{"formula": "InTe", "sg": "R3m", "case": "-1.5% biaxial strain in the (0001) plane", "xc": "MVS", "computed band-gap energy [eV]": 1.5, "expt.": "unstrained InTe (tetragonal TlSe-type, I4/mcm): band gap = 0.4 eV (77 K, scanning tunnelling spectroscopy)"}
{"formula": "WYN₃", "sg": "Pm, No. 6", "case": "biaxially strained by +1.2% in the (001) plane", "xc": "GGA-PBEsol", "V/N [Å3/atom]": 15}
{"formula": "HfZr₂C₃", "sg": "Immm, No. 71", "xc": "HSE06 hybrid DFT", "computed band-gap energy [eV]": 0.0}
{"formula": "AlCoIrTi", "sg": "F4̄3m, No. 216", "xc": "SevenNet-l3i5 (machine-learned potential)", "softest optical mode frequency at q = 0 (negative if unstable) [cm-1]": 103.8}
{"formula": "SOI2", "sg": "P21/m", "xc": "r2SCAN+D3(BJ)-ATM", "V/N [Å3/atom]": 31}
{"formula": "Sb₄Te₃", "sg": "R3̄m, No. 166", "case": "under 1.5 GPa", "xc": "rVV10", "softest optical mode frequency at q = 0 (negative if unstable) [cm-1]": 37.14}
{"formula": "AgAuK₂S₂", "sg": "C2/m, No. 12", "xc": "r2SCAN+D3(BJ)", "E_form [eV atom⁻¹]": -0.8}
{"formula": "Au₅V", "sg": "P2/m, No. 10", "case": "under biaxial strain of +1.5% in the (001) plane, other dimensions fixed", "xc": "vdW-DF2", "magnetization M [μ_B/atom]": 0.0}
{"formula": "K2ScBO4", "sg": "I-4", "xc": "r2SCAN meta-GGA", "electron effective mass m* [m₀]": 0.50}
{"formula": "SnAgCuSrSSe₃", "sg": "P1, No. 1", "xc": "MACE-MPA-0 (machine-learned potential)", "K0 [GPa]": 29}
{"formula": "AgAu", "sg": "C2/m, No. 12", "xc": "HSE06 hybrid DFT", "V/N [Å3/atom]": 18}
{"formula": "Hf₂ScN₃", "sg": "Immm, No. 71", "xc": "r2SCAN meta-GGA", "electrical resistivity at 300 K [uOhm cm]": 12}
{"formula": "Be₇MgS₅Se₃", "sg": "P3m1, No. 156", "xc": "GAM", "E_form [eV atom⁻¹]": -0.4}
{"formula": "ordered MoGe₀.₅Sn₀.₅", "sg": "R3̄m, No. 166", "xc": "GGA-PBEsol", "softest optical mode frequency at q = 0 (negative if unstable) [cm-1]": -40.37}
{"formula": "Ta₅Sc", "sg": "Cmmm, No. 65", "xc": "vdW-DF-cx", "DOS within ~0.2 eV of EF [states/eV per atom]": 1.495}
{"formula": "In₂Ag₂MgSr", "sg": "P3̄m1, No. 164", "case": "strained +3% in shear between [11̄00] and [0001]", "xc": "HSE06 hybrid DFT", "remark": "without LO-TO splitting", "maximum zone-center phonon frequency (no LO-TO splitting) [cm-1]": 181}
{"formula": "Zn₂CdS₂Te", "sg": "Imm2, No. 44", "xc": "PET-MAD-S 1.6 (machine-learned potential)", "softest optical mode frequency at q = 0 (negative if unstable) [cm-1]": 46.16, "Tr(κL)/3 at 300 K [W/m·K]": 6.328, "orientation-averaged phonon thermal conductivity at 300 K for isotopically pure material [W/m·K]": 6.530}
{"formula": "AlScO₃", "sg": "P2₁/m, No. 11", "xc": "HSE06 hybrid DFT", "computed band-gap energy [eV]": 6.8}
{"formula": "Li₂Pt₃", "sg": "P3̄m1, No. 164", "xc": "PET-MAD-S 1.6 (machine-learned potential)", "K0 [GPa]": 127}
{"formula": "LaAu2Pb2", "sg": "I4/mmm", "xc": "MS0", "E_form [eV atom⁻¹]": -0.4}
{"formula": "ordered GeS₀.₅Se₁.₅", "sg": "Pmn2₁, No. 31", "xc": "r2SCAN+D3(BJ)", "DOS within ~0.4 eV of EF [states/eV per atom]": 0.233}
{"formula": "Al₆WMoTi₄", "sg": "C2/m, No. 12", "xc": "EAM (force field)", "K0 [GPa]": 73}
{"formula": "ZnHg₂Mg₃Se₆", "sg": "P3m1, No. 156", "xc": "r2SCAN meta-GGA", "remark": "without LO-TO splitting", "maximum zone-center phonon frequency (no LO-TO splitting) [cm-1]": 323}
{"formula": "zinc-blende MgTe", "case": "+2% [110] uniaxial strain", "xc": "r2SCAN meta-GGA", "strain energy per atom [meV per atom]": 1.556, "uniaxial stress (tension positive) [GPa]": 0.739}
{"formula": "Ga₄PBi₃", "sg": "R3m, No. 160", "xc": "r2SCAN meta-GGA", "calculated density [g/cc]": 6.721, "avg. NN distance rNN [Å]": 2.598, "lattice parameter a [Å]": 4.338, "cell parameter along the c axis [Å]": 42.61, "average distance from the Bi site to its 4 nearest neighbors [Å]": 2.708}
{"formula": "L12 Cu₃Pt", "case": "+2% [110] uniaxial strain", "xc": "MEAM (force field)", "V/N [Å3/atom]": 13}
{"formula": "MoZnSe₄", "sg": "P2/c, No. 13", "xc": "OFR2", "V/N [Å3/atom]": 22}
{"formula": "NaSbO₂", "sg": "C2/c, No. 15", "xc": "GGA-PBEsol", "transverse sound velocity vt of the polycrystalline aggregate [km/s]": 2.193, "Debye temperature from elastic constants [K]": 293.5}
{"formula": "Ga₄InP₃Sb₂", "sg": "R3m, No. 160", "xc": "GGA-PBEsol", "remark": "without LO-TO splitting", "maximum zone-center phonon frequency (no LO-TO splitting) [cm-1]": 354}
{"formula": "LiMgN", "sg": "P4₂/mmc, No. 131", "xc": "GGA-PBEsol", "computed Eg (direct) [eV]": 1.103, "expt.": "LiMgN (alloy, Fm-3m): band gap = 3.2 eV (photoacoustic spectroscopy)"}
{"formula": "SnIn₂SrO₆", "sg": "R3̄, No. 148", "xc": "r2SCAN meta-GGA", "V/N [Å3/atom]": 16}
{"formula": "BaAu2SnS2Se2", "sg": "C2", "xc": "r2SCAN meta-GGA", "softest optical mode frequency at q = 0 (negative if unstable) [cm-1]": 34.41}